AsMnV (P4/nmm) by PBEsol → a 3.565 angstrom, cell parameter along the c axis 6.357 angstrom, density 7.432 g cm⁻³, mean distance to the closest neighbouring atom 2.458 angstrom, shortest V–X distance (X in the first shell) 2.521 angstrom, maximum distance from V to its first-shell neighbors 2.743 angstrom; vs experiment: a = 3.722, c = 6.483 Å (diffraction)
gray elemental selenium, (0001)-plane biaxial strain: +1% by r²SCAN+D3(BJ) → strain energy per atom 0.199 meV per atom, mean biaxial stress (tension positive) 0.190 GPa
GeS2Sn (Cm) by HSE06 (remark: doubtful: the step to a band edge, which was taken from another method's bands, may not hold here) → calculated bandgap 0.00 eV
YAlO3 (R32), +1% biaxial strain in the (0001) plane by PBEsol → strain energy per atom 2.313 meV per atom, mean biaxial stress (tension positive) 3.416 GPa
TaRu3 (Pm-3m) by vdW-DF-C09 → mean atomic volume 14.4 A^3/atom
cubic barium metatitanate, shear strain of +0.75% between the [001] and [110] directions by PBEsol (remark: doubtful) → hole effective mass (harmonic mean over directions) 1.085 m_0
GeSi2O6 (C2), +0.75% biaxial strain in the (001) plane by PBE → a 8.873 angstrom, lattice constant b 5.043 angstrom, cell parameter along the c axis 5.558 angstrom, density 3.002 g cm⁻³, mean distance to the closest neighbouring atom 1.645 angstrom, shortest Si–X distance (X in the first shell) 1.628 angstrom
Ge5PbSn2 (P3m1) by PBE → mean atomic volume 29.8 A^3/atom
AlAs2Ga (P3m1), (0001)-plane biaxial strain: -2.4% by PBE+D3(BJ) (remark: without LO-TO splitting) → ω_max(Γ) 375 cm⁻¹
Sb2SiZn (P3m1) by PBEsol → DOS within ~0.2 eV of E_F 0.298 states/eV per atom, mean carrier speed at the Fermi energy 4.282 10⁵ m/s
lanthanum yttriate (LaYO3) (P3m1) by r2SCAN → calculated bandgap 4.47 eV
PbH2 (Fm-3m) by LDA (remark: doubtful) → DOS within ~0.2 eV of E_F 0.152 states/eV per atom
ClPSc2 (Fmmm) by LDA → softest optical mode frequency at q = 0 (negative if unstable) -62.20 cm⁻¹
VW2NbS8 (Pmm2), +2% uniaxial strain along [100] by LDA → DOS within ~0.4 eV of E_F 0.394 states/eV per atom, highest spin moment of any atom 0.000 μ_B
Re2SSe7W2 (Pm), uniaxial strain ε = +1.2% along [100] by r²SCAN+D3(BJ) → DOS within ~0.4 eV of E_F 0.361 states/eV per atom, strain energy per atom 1.137 meV per atom, uniaxial tensile stress (negative in compression) 1.665 GPa
AsBrCd2 (P3m1), (0001)-plane biaxial strain: +1% by MACE-MPA-0+D3(BJ) (machine-learned potential) (remark: without LO-TO splitting) → ω_max(Γ) 204 cm⁻¹
SnSeS (P3m1) by PBE+D3(BJ) → mean atomic volume 24.0 A^3/atom
GeO8Si3 (C2/m) by PBE0@PBE → calculated bandgap 6.31 eV
CHf5N4 (R-3m) by WC → DOS within ~0.2 eV of E_F 0.293 states/eV per atom
RuPt2Ni3Si3 (Amm2) by RPBE → DOS within ~0.2 eV of E_F 0.459 states/eV per atom
CLi6S (P-6m2) by PBEsol (remark: doubtful) → mean atomic volume 12.2 A^3/atom
Mg4Te3Se (P-43m) by PBEsol → CBM effective mass 0.19 m_0
O6SnSr2Zr (P4/mbm) by PBE → density 5.712 g cm⁻³, mean distance to the closest neighbouring atom 2.193 angstrom, a 5.797 angstrom, cell parameter along the c axis 8.323 angstrom
CuPt (P4/mmm), at 6 GPa by LDA (remark: doubtful) → DOS within ~0.2 eV of E_F 0.910 states/eV per atom
STeW (R3m), (0001)-plane biaxial strain: +0.5% by PET-OMat-S+D3(BJ) (machine-learned potential) (remark: without LO-TO splitting) → ω_max(Γ) 396 cm⁻¹
C2GeSi (P3m1), (0001)-plane biaxial strain: +2% by r2SCAN → mean atomic volume 11.6 A^3/atom
ZnPbSe2 (P4mm), at 2 GPa by rVV10 → DOS within ~0.2 eV of E_F 0.236 states/eV per atom, mean carrier speed at the Fermi energy 5.737 10⁵ m/s
Pb3Cd3S2Se4 (P4mm) by r2SCAN → a 4.204 angstrom, cell parameter along the c axis 17.39 angstrom, density 7.234 g cm⁻³, mean distance to the closest neighbouring atom 2.780 angstrom, shortest Pb–X distance (X in the first shell) 2.814 angstrom
trimagnesium diarsenide (Mg3As2) (Pn-3m) by MACE-MPA-0 (machine-learned potential) → mean atomic volume 24.4 A^3/atom; vs experiment: volume 22.70 Å³/atom (diffraction)
O3RuTi (Cc) by GW (G0W0 from PBE) → calculated minimum direct band gap 1.404 eV
Cd4S3Se (R3m), (0001)-plane biaxial strain: +2% by Stillinger-Weber (force field) → strain energy per atom 8.106 meV per atom, mean biaxial stress (tension positive) 2.478 GPa
BiSb3Se2Te4, sheet, +0.5% uniaxial strain along the shortest lattice vector by HSE06@PBE → conduction band minimum below the vacuum level 4.17 eV